First-principles data

formula  symmetry  lab value  functional  result
C15 Zn₂Zr  Fd3̄m  -  BEEF-vdW  Zr spin moment 0.56 μB
CsCl-type CoZr  -  -  B3LYP  Zr spin moment 0.32 μB; Co spin moment 1.69 μB
Zr3Al  Pm-3m  -  PBE+D3  Zr spin moment 0.00 μB
Au₂Zr  I4/mmm  -  rev-vdW-DF2  Zr spin moment 0.00 μB
CoZr₂  I4/mcm  -  revTPSS  Zr spin moment 0.00 μB; Co spin moment 0.00 μB
C15 Co₂Zr  Fd3̄m  -  GGA-PBE  Zr spin moment 0.00 μB; Co spin moment 0.00 μB
C15 Fe₂Zr  Fd3̄m  ordered moment = 0.32 μB (for Zr, opposite to the moments of iron, at 4.2 K, by polarised neutron diffraction, on a single crystal), ordered moment = 1.56 μB (MgCu2 type, for Fe)  HSEsol  Zr spin moment 0.92 μB; Fe spin moment 2.94 μB
AuBe5-type ZrNi5  F-43m  -  LAK  Zr spin moment 0.22 μB; Ni spin moment 0.98 μB